formula, symmetry, method, remark, average volume per atom [Å³/atom], experiment
In₂Ga₂Al₂N₃AsP₂, "P1, #1", r²SCAN, -, 17.0, -
Ca₄CuAg₃Co₂O₄S₄, "C222, #21", MACE-MPA-0 (machine-learned potential), -, 15.7, -
Ca₂AgInSe₄, "I4̄2m, #121", HSE, -, 31.9, -
In2GaBP4, Pmm2, PET-OMAD-S (machine-learned potential), -, 20.0, -
BeO, "P4₂/mnm, #136", GGA-PBEsol, -, 7.2, volume = 6.97 Å³/atom (diffraction)
rock-salt SrPo, -, r2SCAN+D3(BJ)-ATM, -, 39.6, volume = 39.23 Å³/atom (diffraction)
CuFe4Pd2Ni, P4/mmm, PET-OMat-S (machine-learned potential), -, 12.7, -
Rb3KGa4H4, Pm, GGA-PBEsol, -, 22.9, -
CrRh3, Pm-3m, PET-OMat-S (machine-learned potential), -, 13.6, -
Cs2TlSb, Imm2, WC, -, 43.1, -
Ti6P2O, C2/m, WC, -, 13.6, -
RuIr₃, "P4/mmm, #123", r²SCAN, -, 14.0, -
Ca₈As₄BrClI₂, "P2/m, #10", r²SCAN, -, 29.3, -
pyrite-type RuS2, Pa-3, GGA-PBEsol, -, 14.5, volume = 14.72 Å³/atom (diffraction)
La₃Bi₂Se, "P3̄m1, #164", GGA-PBEsol, -, 32.5, -
Ba₄TeSeH₄, "Cmmm, #65", HSE, -, 25.6, -
BeNa2SiSe4, I-4, PET-OMat-S (machine-learned potential), -, 24.2, -
Zn₃Sb₂O₆, "P2₁/c, #14", GGA-PBEsol, -, 15.7, -
AlB2-type TaB₂, -, GGA-PBEsol, -, 9.0, volume = 8.81 Å³/atom (diffraction)
NaS, I4/mmm, r²SCAN, -, 28.7, NaS (R-3m): volume = 26.23 Å³/atom (diffraction)
HfCo2BSi, I4mm, GGA-PBEsol, doubtful: it relaxed to a cell whose proportions differ from the given one's by over 8%, 11.4, -
BaRuAs, P4/nmm, HSE, -, 28.9, -
CoNiInSb, Pmma, GGA-PBEsol, -, 16.7, -
ordered PbS₀.₅Te₀.₅, "R3m, #160", MACE-MPA-0 (machine-learned potential), -, 33.1, -
V2Zn3HgGa2, Fmmm, GGA-PBEsol, -, 14.5, -
ScAuZn, "P6̄2m, #189", HSE, -, 18.2, -
SrAu₂Cu, "R3̄m, #166", r²SCAN, -, 22.7, -
LuInSe₂, "Cm, #8", PET-OMAD-S (machine-learned potential), -, 26.1, -
ZrPt₆Cu, "P4/mmm, #123", EAM (force field), -, 15.5, -
TlIn2WO3F3, R3, HSE, -, 18.6, -
LaMnSi, P4/nmm, GGA-PBEsol, -, 19.8, -
Pt₂Cu, "I4/mmm, #139", PET-OMat-S (machine-learned potential), -, 14.4, -